Simulation summary

[HSEsol] monoclinic ordered In0.5Al0.5N in Cm: calculated bandgap energy = 2.15 eV [lab value: In0.5Al0.5N (alloy, wurtzite, P63mc): optical gap 2.56 eV (film, sputtered on sapphire, degenerate n-type 10^20-10^21 cm-3, Burstein-Moss shifted)]
[LDA] trigonal Al2Cu intermetallic in P-3m1, under biaxial strain of +2.4% in the (0001) plane, other dimensions fixed: N(E) within ~0.2 eV of EF = 0.247 states/eV per atom, ⟨vF⟩ = 10.14 10⁵ m/s
[optB88-vdW] Ti2NbCN2 in Imm2: average volume per atom = 10.3 Å³ per atom
[GFN1-xTB (tight binding)] rhombohedral ordered Ge0.2Si0.8C in R3m, 1 GPa: N(E) within ~0.2 eV of EF = 0.192 states/eV per atom
[HSE06+D3(BJ)] trigonal ordered Cd0.5Zn0.5O in P3m1: calculated bandgap energy = 1.18 eV
[TPSS] cubic manganese titanium oxide MnTi2O4 in Fd-3m: N(E) within ~0.4 eV of EF = 0.499 states/eV per atom, spin polarisation in the vicinity of the Fermi level = -48.39 %, largest on-site spin moment = 4.169 Bohr magnetons
[PET-OMat-S (machine-learned potential)] Ta2VN3 in Pmn21: bulk modulus K = 336 GPa
[AM05] trigonal titanium tin sulfide TiSnS4 in P-3m1, under biaxial strain of +1.6% in the (0001) plane, other dimensions fixed: calculated bandgap energy = 0.25 eV
[rSCAN] rhombohedral titanium iridium oxide TiIrO3 in R3c: calculated bandgap energy = 0.00 eV
[PBE] cubic ScLiSn intermetallic in F-43m (remark: without LO-TO splitting): top zone-centre optical mode = 440 cm⁻¹
[PET-MAD-S 1.6 (machine-learned potential)] LiNbO2 in P63/mmc, -2% biaxial strain in the (11-20) plane: strain energy = 7.529 meV atom⁻¹, mean in-plane stress σ∥ (positive = tensile) = -6.621 GPa
[PBE] 3C-carborundum in F-43m: average volume per atom = 10.7 Å³ per atom [lab value: volume 10.35 Å³/atom (diffraction)]
[PBEsol] hexagonal ordered W0.5Mo0.5O2 in P-6m2: directional harmonic mean hole mass ⟨1/mh*⟩⁻¹ = 0.486 m0
[LDA] rhombohedral ordered OsGe0.25Si0.75 in R3, under biaxial strain of +3% in the (11-20) plane, other dimensions fixed (remark: doubtful: the gap is so narrow that the bands may be inverted): directional harmonic mean hole mass ⟨1/mh*⟩⁻¹ = 0.715 m0
[MACE-MPA-0 (machine-learned potential)] rhombohedral ordered Sn0.1Si0.4Ge0.5 in R3m, (0001) biaxial strain, ε = -2.25%: strain energy = 10.38 meV atom⁻¹, mean in-plane stress σ∥ (positive = tensile) = -3.302 GPa
[PBEsol] cubic scandium tin silicide ScSn3Si4 in Pm-3m, (001) biaxial strain, ε = -1.5%: average volume per atom = 21.3 Å³ per atom